Formula, Symmetry, System, Theory, Remark, Result, measured
δ-AuSn, P63/mmc, +4.5% shear strain between [0001] and [11-20], WC, -, electronic density of states near the Fermi level (within about 0.2 eV) 0.329 states/eV per atom; average v_F 11.16 10⁵ m/s, -
GaSc5N6, No. 187, -, PET-MAD-S 1.6 (machine-learned potential), -, mean atomic volume 13 Å³ per atom, -
rutile MnF2, No. 136, -, r²SCAN, -, largest local magnetic moment (spin contribution) 4.245 μ_B, "ordered moment = 5 μB (rutile, for Mn)"
monoclinic ZrO2, P21/c, +2.25% biaxial strain in the (001) plane, HSE06@PBE, -, theoretical energy band gap 5.5 eV, unstrained ZrO2 (P21/c): band gap = 5.5 eV
Li2TaNbO6, No. 146, -1.2% biaxial strain in the (0001) plane, PBE, -, a-axis lattice constant 5.187 Å; length of lattice vector c 14.51 Å; theoretical density 5.656 g/cm3; ⟨d_NN⟩ 1.949 Å; smallest first-neighbour distance of lithium 2.110 Å; longest Li bond length in the first coordination shell 2.316 Å, -
SnPtSe4, -, sheet, RPBE, -, E_vac − E_VBM 5.4 eV, -
ZrTiSi4, No. 12, -0.5% biaxial strain in the (010) plane, PET-MAD-S 1.6 (machine-learned potential), -, mean atomic volume 15 Å³ per atom, -
W3Ag, No. 10, -, PBE, without LO-TO splitting, highest Γ-point phonon frequency 201 cm^-1, -